{"formula": "MoV4Ta", "sg": "#216", "xc": "r²SCAN", "remark": "metallic, and in good metals electrons carry most of the heat", "Pugh ratio (K/G)": 2.66, "longitudinal sound velocity [km/s]": 6.03, "shear wave velocity [km/s]": 3.02, "average acoustic velocity [km/s]": 3.39, "Debye temp. [K]": 413, "minimum phonon thermal conductivity [W/m-K]": 1.1}
{"formula": "SnCl4·2H2O", "sg": "Pbcn", "xc": "r2SCAN+rVV10", "Pugh ratio (K/G)": 1.72, "longitudinal sound velocity [km/s]": 2.98, "shear wave velocity [km/s]": 1.71, "average acoustic velocity [km/s]": 1.89, "Debye temp. [K]": 222, "minimum phonon thermal conductivity [W/m-K]": 0.55}
{"formula": "Ag2GeO3", "sg": "#36", "xc": "r²SCAN", "Pugh ratio (K/G)": 3.48, "longitudinal sound velocity [km/s]": 4.06, "shear wave velocity [km/s]": 1.85, "average acoustic velocity [km/s]": 2.09, "Debye temp. [K]": 256, "minimum phonon thermal conductivity [W/m-K]": 0.73}
{"formula": "GaCuNiBa", "sg": "#160", "xc": "r²SCAN", "remark": "metallic, and in good metals electrons carry most of the heat", "Pugh ratio (K/G)": 2.75, "longitudinal sound velocity [km/s]": 3.81, "shear wave velocity [km/s]": 1.89, "average acoustic velocity [km/s]": 2.12, "Debye temp. [K]": 227, "minimum phonon thermal conductivity [W/m-K]": 0.54}
{"formula": "Ag2MgBa5", "sg": "#140", "xc": "r²SCAN", "remark": "metallic, and in good metals electrons carry most of the heat", "Pugh ratio (K/G)": 2.46, "longitudinal sound velocity [km/s]": 2.40, "shear wave velocity [km/s]": 1.23, "average acoustic velocity [km/s]": 1.38, "Debye temp. [K]": 116, "minimum phonon thermal conductivity [W/m-K]": 0.22}
{"formula": "RuFeBaAs2", "sg": "#119", "xc": "r²SCAN", "remark": "metallic, and in good metals electrons carry most of the heat", "Pugh ratio (K/G)": 2.21, "longitudinal sound velocity [km/s]": 4.14, "shear wave velocity [km/s]": 2.20, "average acoustic velocity [km/s]": 2.46, "Debye temp. [K]": 265, "minimum phonon thermal conductivity [W/m-K]": 0.62}
{"formula": "Ni2IrSn4", "sg": "C2/m", "xc": "r²SCAN", "remark": "metallic, and in good metals electrons carry most of the heat", "Pugh ratio (K/G)": 2.35, "longitudinal sound velocity [km/s]": 4.41, "shear wave velocity [km/s]": 2.30, "average acoustic velocity [km/s]": 2.57, "Debye temp. [K]": 289, "minimum phonon thermal conductivity [W/m-K]": 0.71}
{"formula": "VAgTl2S4", "sg": "#15", "xc": "r2SCAN+rVV10", "Pugh ratio (K/G)": 3.57, "longitudinal sound velocity [km/s]": 2.46, "shear wave velocity [km/s]": 1.11, "average acoustic velocity [km/s]": 1.25, "Debye temp. [K]": 127, "minimum phonon thermal conductivity [W/m-K]": 0.30}
{"formula": "FeTi4N2", "sg": "#63", "xc": "r²SCAN", "remark": "metallic, and in good metals electrons carry most of the heat", "Pugh ratio (K/G)": 1.56, "longitudinal sound velocity [km/s]": 8.62, "shear wave velocity [km/s]": 5.07, "average acoustic velocity [km/s]": 5.62, "Debye temp. [K]": 737, "minimum phonon thermal conductivity [W/m-K]": 2.0}
{"formula": "MoVTi", "sg": "#74", "xc": "r²SCAN", "remark": "metallic, and in good metals electrons carry most of the heat", "Pugh ratio (K/G)": 3.52, "longitudinal sound velocity [km/s]": 6.07, "shear wave velocity [km/s]": 2.75, "average acoustic velocity [km/s]": 3.10, "Debye temp. [K]": 369, "minimum phonon thermal conductivity [W/m-K]": 1.0}
{"formula": "Hf4PdAl", "sg": "I422", "xc": "r²SCAN", "remark": "metallic, and in good metals electrons carry most of the heat", "Pugh ratio (K/G)": 5.21, "longitudinal sound velocity [km/s]": 3.69, "shear wave velocity [km/s]": 1.44, "average acoustic velocity [km/s]": 1.63, "Debye temp. [K]": 180, "minimum phonon thermal conductivity [W/m-K]": 0.50}
{"formula": "Ti3Co4Al", "sg": "P4/mmm", "xc": "r²SCAN", "remark": "metallic, and in good metals electrons carry most of the heat", "Pugh ratio (K/G)": 1.66, "longitudinal sound velocity [km/s]": 6.81, "shear wave velocity [km/s]": 3.93, "average acoustic velocity [km/s]": 4.37, "Debye temp. [K]": 555, "minimum phonon thermal conductivity [W/m-K]": 1.5}
{"formula": "Zn6AgMg2", "sg": "#12", "xc": "r²SCAN", "remark": "metallic, and in good metals electrons carry most of the heat", "Pugh ratio (K/G)": 2.73, "longitudinal sound velocity [km/s]": 4.22, "shear wave velocity [km/s]": 2.09, "average acoustic velocity [km/s]": 2.35, "Debye temp. [K]": 276, "minimum phonon thermal conductivity [W/m-K]": 0.73}
{"formula": "Ru3P2", "sg": "P-3m1", "xc": "r²SCAN", "remark": "metallic, and in good metals electrons carry most of the heat", "Pugh ratio (K/G)": 2.45, "longitudinal sound velocity [km/s]": 6.44, "shear wave velocity [km/s]": 3.31, "average acoustic velocity [km/s]": 3.71, "Debye temp. [K]": 461, "minimum phonon thermal conductivity [W/m-K]": 1.3}
{"formula": "InNi2La2", "sg": "#55", "expt.": "InNi2La2 (tetragonal Mo2FeB2 type, P4/mbm): Debye temperature 226 K (single crystal, calorimetric, specific heat)", "xc": "r²SCAN", "remark": "metallic, and in good metals electrons carry most of the heat", "Pugh ratio (K/G)": 2.53, "longitudinal sound velocity [km/s]": 3.68, "shear wave velocity [km/s]": 1.87, "average acoustic velocity [km/s]": 2.10, "Debye temp. [K]": 220, "minimum phonon thermal conductivity [W/m-K]": 0.51}
{"formula": "HfNbNi6", "sg": "P-6m2", "xc": "r²SCAN", "remark": "metallic, and in good metals electrons carry most of the heat", "Pugh ratio (K/G)": 2.42, "longitudinal sound velocity [km/s]": 5.64, "shear wave velocity [km/s]": 2.91, "average acoustic velocity [km/s]": 3.26, "Debye temp. [K]": 421, "minimum phonon thermal conductivity [W/m-K]": 1.2}
{"formula": "MnTiSb", "sg": "#129", "xc": "r²SCAN", "remark": "metallic, and in good metals electrons carry most of the heat", "Pugh ratio (K/G)": 2.04, "longitudinal sound velocity [km/s]": 4.62, "shear wave velocity [km/s]": 2.51, "average acoustic velocity [km/s]": 2.80, "Debye temp. [K]": 316, "minimum phonon thermal conductivity [W/m-K]": 0.77}
{"formula": "Mn2N", "sg": "#12", "xc": "r²SCAN", "remark": "metallic, and in good metals electrons carry most of the heat", "Pugh ratio (K/G)": 1.08, "longitudinal sound velocity [km/s]": 6.20, "shear wave velocity [km/s]": 3.99, "average acoustic velocity [km/s]": 4.38, "Debye temp. [K]": 585, "minimum phonon thermal conductivity [W/m-K]": 1.6}
{"formula": "Fe5ZnO8", "sg": "#119", "xc": "r2SCAN+U", "Pugh ratio (K/G)": 2.64, "longitudinal sound velocity [km/s]": 7.27, "shear wave velocity [km/s]": 3.65, "average acoustic velocity [km/s]": 4.09, "Debye temp. [K]": 550, "minimum phonon thermal conductivity [W/m-K]": 1.7}
{"formula": "Pd3IrZr4", "sg": "#6", "xc": "r²SCAN", "remark": "metallic, and in good metals electrons carry most of the heat", "Pugh ratio (K/G)": 4.10, "longitudinal sound velocity [km/s]": 4.57, "shear wave velocity [km/s]": 1.96, "average acoustic velocity [km/s]": 2.22, "Debye temp. [K]": 248, "minimum phonon thermal conductivity [W/m-K]": 0.67}
{"formula": "Sn2Lu", "sg": "#63", "xc": "r²SCAN", "remark": "metallic, and in good metals electrons carry most of the heat", "Pugh ratio (K/G)": 1.66, "longitudinal sound velocity [km/s]": 3.62, "shear wave velocity [km/s]": 2.09, "average acoustic velocity [km/s]": 2.32, "Debye temp. [K]": 236, "minimum phonon thermal conductivity [W/m-K]": 0.51}
{"formula": "Y2ScRu2", "sg": "Immm", "xc": "r²SCAN", "remark": "metallic, and in good metals electrons carry most of the heat", "Pugh ratio (K/G)": 3.11, "longitudinal sound velocity [km/s]": 4.57, "shear wave velocity [km/s]": 2.17, "average acoustic velocity [km/s]": 2.44, "Debye temp. [K]": 262, "minimum phonon thermal conductivity [W/m-K]": 0.64}
{"formula": "La3Pt2ZnIn3", "sg": "P-62m", "xc": "r²SCAN", "remark": "metallic, and in good metals electrons carry most of the heat", "Pugh ratio (K/G)": 2.22, "longitudinal sound velocity [km/s]": 3.76, "shear wave velocity [km/s]": 1.99, "average acoustic velocity [km/s]": 2.23, "Debye temp. [K]": 229, "minimum phonon thermal conductivity [W/m-K]": 0.52}
{"formula": "NbFeF6", "sg": "#2", "xc": "r2SCAN+U", "Pugh ratio (K/G)": 0.91, "longitudinal sound velocity [km/s]": 3.14, "shear wave velocity [km/s]": 2.09, "average acoustic velocity [km/s]": 2.29, "Debye temp. [K]": 281, "minimum phonon thermal conductivity [W/m-K]": 0.69}